{"formula": "CdMgC2S6", "sg": "R-3", "case": "-0.5% isotropic strain within the (0001) plane", "xc": "DFT-r2SCAN", "conduction-band effective mass [m_0]": 0.53}
{"formula": "K4CdAs2", "sg": "R-3m", "case": "same cell size and shape as K4ZnAs2", "xc": "DFT-PBEsol", "calculated minimum vertical band gap [eV]": 0.884}
{"formula": "β-Sn", "sg": "I41/amd", "xc": "GFN1-xTB (tight binding)", "cell volume per atom [Å^3/atom]": 22.2, "expt.": "volume 27.05 Å³/atom (diffraction)"}
{"formula": "CuInCr2Se6", "sg": "R3", "xc": "DFT-PBE", "density of states within about 0.2 eV of the Fermi energy [states/eV per atom]": 0.399, "spin polarization P close to the Fermi level [%]": 55.12, "highest spin moment of any atom [μ_B]": 2.581}
{"formula": "Cd2WMoO8", "sg": "P2", "xc": "DFT-PBE", "E_f [eV per atom]": -1.82}
{"formula": "Sr2GaTaO6", "sg": "I4/m", "xc": "DFT-PBE", "remark": "without LO-TO splitting", "highest Γ-point phonon frequency [cm⁻¹]": 807}
{"formula": "In8P3As5", "sg": "Pm", "case": "Pm configuration, 46% heteroatomic pairs", "xc": "MACE-MPA-0 (machine-learned potential)", "E_f [eV per atom]": -0.24}
{"formula": "LaLuO3", "sg": "P3m1", "case": "+2.4% biaxial strain in the (0001) plane", "xc": "TPSS", "strain energy [meV/atom]": 12.63, "average in-plane stress (σxx + σyy)/2 (tensile > 0) [GPa]": 5.745}
{"formula": "Pt3Zn3Ga2", "sg": "Pmm2", "xc": "DFT-PBEsol", "density of states within about 0.2 eV of the Fermi energy [states/eV per atom]": 0.327}
{"formula": "YCl3", "case": "sheet", "xc": "SevenNet-0 (machine-learned potential)", "mean 2D Young's modulus [N/m]": 12.25}
{"formula": "BaGa2SnO6", "sg": "R32", "xc": "DFT-PBE", "remark": "doubtful: so small a gap may close between the k-points", "calculated energy band gap [eV]": 0.02}
{"formula": "CrTi2HfN4", "sg": "P2/m", "case": "+1.6% isotropic strain within the (001) plane", "xc": "DFT (LDA)", "a [Å]": 5.192, "unit-cell parameter b [Å]": 3.065, "c [Å]": 5.134, "crystal density [g/cm3]": 8.281, "mean nearest-neighbour (NN) spacing [Å]": 2.101, "smallest first-neighbour distance of chromium [Å]": 2.112}
{"formula": "TiVNbN3", "sg": "P3m1", "xc": "RPBE", "calculated energy band gap [eV]": 0.00}
{"formula": "ScZnAlC2", "sg": "P-4m2", "case": "at 4 GPa", "xc": "DFT-PBEsol", "cell volume per atom [Å^3/atom]": 12.8}
{"formula": "W6CdSnSe6", "sg": "P-6", "xc": "DFT-PBE", "cell volume per atom [Å^3/atom]": 21.7}
{"formula": "In2Ga2P3As", "sg": "R3m", "case": "+1.5% isotropic strain within the (0001) plane", "xc": "RPBE", "strain energy [meV/atom]": 4.261, "average in-plane stress (σxx + σyy)/2 (tensile > 0) [GPa]": 1.763}